DFT results

* Mg2Ge2P3As in Pm, P1 order with 58% unlike pairs: PET-MAD-S 1.6 (machine-learned potential) enthalpy of formation -0.32 eV/atom
* rhombohedral ordered Cd0.75Mg0.25S0.5Se0.5 in R-3m: MACE-MPA-0 (machine-learned potential) enthalpy of formation -0.67 eV/atom
* tetragonal ordered Cd0.6Hg0.4S0.6Te0.4 in I-4m2: HSE06 enthalpy of formation -0.48 eV/atom
* monoclinic KSbF4 in C2: HSE06 (remark: doubtful: it includes the strain energy of another functional's geometry) enthalpy of formation -2.60 eV/atom
* ScNbCoSi2 in C2/m: AM05 (remark: doubtful: it includes the strain energy of another functional's geometry) enthalpy of formation -0.84 eV/atom
* MgAuP in P63/mmc: SCAN enthalpy of formation -0.42 eV/atom
* trigonal Nb2TiSiC4 in P3m1: HSE06 enthalpy of formation -0.06 eV/atom
* CoPt in P-3m1: PET-OMat-S (machine-learned potential) enthalpy of formation -0.03 eV/atom [experiment: CoPt (P4/mmm): formation enthalpy -25 kJ/mol (thermochemical compilation)]
* trigonal KCoAu3C6N6 in P312: PBEsol (remark: doubtful: the run may have ended in a false, metastable or unconverged electronic or spin state) enthalpy of formation 0.24 eV/atom
* tetragonal RhAl5 in P4/mmm: HSE06 (remark: doubtful: it includes the strain energy of another functional's geometry) enthalpy of formation -0.42 eV/atom
* hexagonal arsenic monosulfide in P63mc: r2SCAN+D3(BJ) enthalpy of formation 0.41 eV/atom [experiment: AsS (α, realgar, P21/c): formation enthalpy -36 kJ/mol, or -0.187 eV/atom (298.15 K)]
* TiZrSnS6 in R3: HSE06 (remark: doubtful: it includes the strain energy of another functional's geometry) enthalpy of formation -1.12 eV/atom
* tetragonal CuYS2 in P-4m2: LAK enthalpy of formation -1.48 eV/atom
* Al2In2PAsSb2 in Amm2: MS1 enthalpy of formation -0.27 eV/atom
* BePb3S3Se in Pmmm: PBEsol enthalpy of formation -0.35 eV/atom
* cubic CoIn2 in Fm-3m: RPA@r2SCAN enthalpy of formation 0.09 eV/atom
* tetragonal Co3Pt in I4/mmm: PBEsol enthalpy of formation -0.05 eV/atom
* trigonal SnPt2S2Se4 in P-3m1: TPSS (remark: doubtful: it includes the strain energy of another functional's geometry) enthalpy of formation -0.36 eV/atom
* ZrOTe in P63mc: r2SCAN+D3(BJ) enthalpy of formation -2.20 eV/atom
* rhombohedral ordered Cd0.5Hg0.5Se0.5Te0.5 in R3m: r2SCAN enthalpy of formation -0.41 eV/atom
* trigonal LaLiCu2Ni2 in P-3m1: RPA@r2SCAN enthalpy of formation -0.05 eV/atom
* trigonal YMn2O6 in P-31m: PBEsol enthalpy of formation -2.25 eV/atom
* orthorhombic Ga10N8AsP in C222: PET-MAD-S 1.6 (machine-learned potential) enthalpy of formation -0.48 eV/atom
* tetragonal Li4RhO4 in I4/m: PBEsol enthalpy of formation -1.50 eV/atom
* orthorhombic Nb2Mo5Co in Pmmm: HSE06 enthalpy of formation -0.07 eV/atom
* tetragonal Fe3GeO4 in I-42m: HSE06 (remark: not the ground state; doubtful: it includes the strain energy of another functional's geometry) enthalpy of formation -1.06 eV/atom
* orthorhombic Ta3Co5 in Cmmm: HSE06 (remark: doubtful: it includes the strain energy of another functional's geometry) enthalpy of formation 0.20 eV/atom
* rhombohedral K2ScTlI6 in R3: BLYP (remark: doubtful: it includes the strain energy of another functional's geometry) enthalpy of formation -1.54 eV/atom
* triclinic ordered CuInSeTe0.5S0.5 in P1: PBEsol enthalpy of formation -0.37 eV/atom
* monoclinic LaBiO4 in C2/c: r2SCAN enthalpy of formation -2.20 eV/atom
* rhombohedral tungsten dioxide in R3m: r2SCAN+D3(BJ) enthalpy of formation -2.05 eV/atom [experiment: WO2 (P21/c): formation enthalpy -134 kcal/mol, or -1.94 eV/atom]
* rhombohedral Ta3Nb4Co6 in R-3m: optB86b-vdW (remark: doubtful: it includes the strain energy of another functional's geometry) enthalpy of formation -0.26 eV/atom